Computed values

According to r2SCAN, neutral interstitial vanadium in orthorhombic V2NbMoTe8 (#25) (supercell size: 24 atoms) (remark: doubtful) has a mean density of states in a window of roughly ±0.4 eV centred on EF of 0.435 states/eV per atom, a near-EF spin polarization of -32.32 %, a net μ_spin per cell of 4.21 μB and a largest atomic spin magnetic moment of 1.692 μB.
According to OFR2, a substitutional boron impurity at the nitrogen site in hexagonal ZrMo2N3 (#193) (16.7% B doping) has a mean density of states in a window of roughly ±0.4 eV centred on EF of 0.352 states/eV per atom.
According to r2SCAN, monoclinic Ti5Se8 (#12) has a mean density of states in a window of roughly ±0.4 eV centred on EF of 0.656 states/eV per atom.
At the HSE06 level, TiPt4Au4 (Cm) shows a mean density of states in a window of roughly ±0.4 eV centred on EF of 0.259 states/eV per atom and a ΔE_mix vs. I4/mmm TiPt8 and I4/mmm TiAu8 of -37.11 meV per atom.
At the MN12-SX level, a neutral tantalum vacancy defect (next to 6 Se) in trigonal TaWSe2Te2 (#156) (supercell size: 36 atoms) (remark: doubtful: the cells may differ in a second way, such as a distortion that only some of them made, so their differences needn't come from the stated change) shows a mean density of states in a window of roughly ±0.4 eV centred on EF of 0.302 states/eV per atom.
At the BEEF-vdW level, a substitutional platinum impurity at the silver site (site 2 of 2) in monoclinic LaAg4In8 (#12) (25% Pt doping) shows a mean density of states in a window of roughly ±0.4 eV centred on EF of 0.364 states/eV per atom.
According to r2SCAN+SOC, Cu substituting for Pt in IrPtGe (F-43m) (1 in 8) has a mean density of states in a window of roughly ±0.4 eV centred on EF of 0.336 states/eV per atom.
According to rVV10, CoPtSe4 (P1) has a mean density of states in a window of roughly ±0.4 eV centred on EF of 0.509 states/eV per atom.
According to HISS, Y3Ta6ON11 (Cm) (far pair) has a mean density of states in a window of roughly ±0.4 eV centred on EF of 0.160 states/eV per atom.
According to MS1, orthorhombic Sr2Fe3O3Se2 (#55) has a mean density of states in a window of roughly ±0.4 eV centred on EF of 0.218 states/eV per atom, a near-EF spin polarization of -20.09 % and a largest atomic spin magnetic moment of 3.474 μB. As measured, it has an ordered moment of 3.3 μB (for Fe, 2 K, neutron powder diffraction).
At the optB88-vdW level, a substitutional indium impurity at the silicon site in monoclinic LaPdGa2Si (#5) (substituted fraction x = 1/5) shows a mean density of states in a window of roughly ±0.4 eV centred on EF of 0.331 states/eV per atom.
At the r2SCAN+SOC level, a substitutional magnesium impurity at the tungsten site in δ-tungsten carbide (2.78% Mg doping) shows a mean density of states in a window of roughly ±0.4 eV centred on EF of 0.200 states/eV per atom.
According to PBEsol, tetragonal PdNiCuGa (#119) has a mean density of states in a window of roughly ±0.4 eV centred on EF of 0.345 states/eV per atom.
At the vdW-DF-cx level, tetragonal Pd4Pt5 (#139) shows a mean density of states in a window of roughly ±0.4 eV centred on EF of 1.608 states/eV per atom.
According to WC, tetragonal Sc2NiGa (#123) has a mean density of states in a window of roughly ±0.4 eV centred on EF of 0.650 states/eV per atom.
At the r2SCAN level, a substitutional iron impurity at the iridium site in trigonal Ir2Rh7 (#162) (substituted fraction x = 1/6) shows a mean density of states in a window of roughly ±0.4 eV centred on EF of 1.201 states/eV per atom, a near-EF spin polarization of 5.89 %, a net μ_spin per cell of 2.71 μB and a largest atomic spin magnetic moment of 3.293 μB.
According to rVV10, 2H-vanadium diselenide (remark: doubtful: the moment doesn't fit the electron count, so bands are partly filled on this k-mesh) has a mean density of states in a window of roughly ±0.4 eV centred on EF of 0.451 states/eV per atom, a near-EF spin polarization of -36.27 % and a largest atomic spin magnetic moment of 0.911 μB.
According to HSE06, Sc2Co2RhSn2 (Cm) has a mean density of states in a window of roughly ±0.4 eV centred on EF of 0.384 states/eV per atom and a ΔE_mix vs. R3m Sc2Rh3Sn2 and R3m Sc2Co3Sn2 of 19.05 meV per atom.
At the PBEsol level, a neutral N vacancy (next to 5 Ti) in TiNbCN (P-6m2) (36-atom cell) shows a mean density of states in a window of roughly ±0.4 eV centred on EF of 0.468 states/eV per atom.
According to TM, a substitutional cadmium impurity at the aluminum site in orthorhombic ScPtGaAl (#36) (substituted fraction x = 1/8) has a mean density of states in a window of roughly ±0.4 eV centred on EF of 0.427 states/eV per atom.
At the PBEsol level, a substitutional rhenium impurity at the hafnium site in tetragonal Hf2Ge (#140) (substituted fraction x = 1/16) shows a mean density of states in a window of roughly ±0.4 eV centred on EF of 0.441 states/eV per atom.
According to HSE06, a neutral B interstitial in SrPt4Ga2 (P42/mnm) (28-atom cell) has a mean density of states in a window of roughly ±0.4 eV centred on EF of 0.275 states/eV per atom.
At the HSE06 level, a substitutional cadmium impurity at the indium site in cubic Cu6InO8 (#225) (substituted fraction x = 1/4) shows a mean density of states in a window of roughly ±0.4 eV centred on EF of 0.333 states/eV per atom.
At the r2SCAN level, a neutral gallium vacancy defect in orthorhombic Hf2Cu3Ga (#69) (supercell size: 36 atoms) shows a mean density of states in a window of roughly ±0.4 eV centred on EF of 0.673 states/eV per atom.